First-principles data

- TiMnTe₄ (space group P-3m1), at p = 2 GPa: LDA near-Fermi-level density of states (DOS, window half-width ≈ 0.2 eV) 0.645 states/eV per atom, electron spin polarization in an energy window around EF -29.89 %, maximum local spin moment 2.739 μ_B
- ordered Mg₀.₂₅Zn₀.₇₅O (space group P-4m2), under biaxial strain of +3% in the (001) plane: N12-SX calculated Eg^dir 3.005 eV [measured: Mg0.25Zn0.75O (alloy, P63mc): band gap 3.83 eV (film, optical absorption)]
- alpha-AuO₂F₆, at p = 1 GPa: r2SCAN+rVV10 maximum local spin moment 0.336 μ_B
- ZrRuRhZn (space group Pmmm): SG4 heat of formation -0.53 eV atom⁻¹
- ordered Sc₀.₅In₀.₅WN₃ (space group Pm), under biaxial strain of -1% in the (100) plane: PBEsol lowest q = 0 optical phonon frequency ν_opt (minus sign if imaginary) 49.69 cm⁻¹
- SnPt₃S₈ (space group P-3m1): rVV10 volume 20.2 A^3/atom
- ordered Mg₀.₅Cd₀.₅Te (space group P-4m2), under biaxial strain of +2.4% in the (001) plane: evGW0@r2SCAN calculated Eg^dir 2.630 eV
- TaV₂Mn (space group Immm): TM heat of formation -0.15 eV atom⁻¹
- La₆LuScO₂ (space group Fm-3m), under biaxial strain of +0.5% in the (001) plane: MACE-MPA-0 (machine-learned potential) (remark: without LO-TO splitting) maximum zone-center phonon frequency (no LO-TO splitting) 277 cm⁻¹
- La₂YFe₃Si₆ (space group C2/m): PBEsol volume 17.1 A^3/atom
- ordered SnS₁.₅Te₀.₅ (space group P3m1): LDA near-Fermi-level density of states (DOS, window half-width ≈ 0.2 eV) 0.294 states/eV per atom
- HfSiO4 (space group I41/amd): B3PW91 volume 10.7 A^3/atom [measured: volume 10.73 Å³/atom (diffraction)]